{"formula": "VW2Si6", "sg": "Fmmm", "case": "(001) surface, 13.6 Å film", "xc": "RPBE", "remark": "doubtful: it includes the strain energy of another functional's geometry", "surface formation energy [J m⁻²]": 2.1}
{"formula": "VGeSi", "sg": "F222", "case": "(110) surface, 8.2 Å film", "xc": "MACE-MPA-0 (machine-learned potential)", "surface formation energy [J m⁻²]": 2.0}
{"formula": "HfSnO4", "sg": "Cmmm", "case": "neutral Sn-on-Hf antisite, 24-atom cell", "xc": "HSE06@PBE", "calculated largest spacing between adjacent energy levels near the Fermi level [eV]": 3.656, "calculated HOMO-LUMO energy gap ΔE_HL [eV]": 3.656}
{"formula": "SrCa3Mg8", "sg": "P3m1", "xc": "PBE", "density of states within about 0.4 eV of the Fermi energy [states/eV per atom]": 0.694}
{"formula": "Cd3Se2S", "sg": "Imm2", "xc": "PBE", "mean atomic volume [Å3/atom]": 29}
{"formula": "zirconium titanate", "sg": "I-4m2, tetragonal", "xc": "MACE-MPA-0 (machine-learned potential)", "mean atomic volume [Å3/atom]": 13}
{"formula": "W2Re", "case": "(001) slab, about 13 Å thick ({110} on the underlying cubic axes), with V for the outermost W", "xc": "LDA", "density of states at the Fermi level [states/eV per atom]": 0.857}
{"formula": "zinc blende beryllium selenide", "xc": "PBE", "mean electronic dielectric constant ε_∞": 6.009, "long-wavelength index of refraction (isotropic average)": 2.451, "n_e − n_o": 0.000, "observed": "electronic permittivity 6.1"}